Compound & Space group & System & experimental value & Method & Remark & Result \\
\hline
ordered Ga$_{0.75}$Al$_{0.25}$P & No. 25 & +2.25% shear strain between [100] and [010] & - & GFN1-xTB (tight binding) & - & energy difference ΔE with respect to the unstrained lattice 0.911 meV atom⁻¹; shear stress component 0.592 GPa \\
SrCd$_2$Sb$_2$ & No. 164 & - & - & r2SCAN & doubtful: it includes the strain energy of another functional's geometry & formation energy per atom -0.65 eV per atom \\
Sn3SiO8 & P2/m & - & - & r2SCAN & - & V/N 11.0 Å^3/atom \\
MnFe$_4$ & No. 139 & -1% biaxial strain in the (001) plane & - & WC & doubtful & magnetization M 1.38 μB/atom \\
Bi-IV & Cmce & -0.5% biaxial strain in the (001) plane & unstrained Bi (R-3m): volume = 35.38 Å³/atom (diffraction) & PET-OMat-S (machine-learned potential) & - & V/N 32.2 Å^3/atom \\
HfSSe & P3m1 & - & - & optB88-vdW & - & formation energy per atom -1.63 eV per atom \\
cubic hafnium(II) hydride & - & - & - & PBE & - & near-Fermi-level density of states (DOS, window half-width ≈ 0.2 eV) 0.412 states/eV per atom; average Fermi velocity 2.804 10⁵ m/s \\
TiGeSi2O8 & P3m1 & at 20 GPa & - & rigid-ion Morse (force field) & - & V/N 17.0 Å^3/atom \\
CdFeOS & No. 160 & -1% uniaxial strain along [0001] & - & optB88-vdW & - & magnetization M 0.94 μB/atom \\
tetragonal BaTiO3 & P4mm & - & electronic permittivity = 5.76 (approximate, square of visible refractive index 2.4), refractive index = 2.4 (perovskite), size of the birefringence = 0.055 (tetragonal, single crystal, 298 K, negative, n_c - n_a = -0.055) & LDA & - & orientationally averaged electronic relative permittivity ε$_r$,∞ 6.290; n$_∞$ (orientational average) 2.508; birefringence Δn (n$_e$ − n$_o$) -0.135 \\
IrFe7O12 & C2/m & - & - & PBE+U & - & formation energy per atom -1.37 eV per atom \\
Co$_2$Ni$_2$Ag & No. 166 & - & - & PET-OMat-S (machine-learned potential) & without LO-TO splitting & highest-frequency Γ mode without LO–TO splitting 281 1/cm \\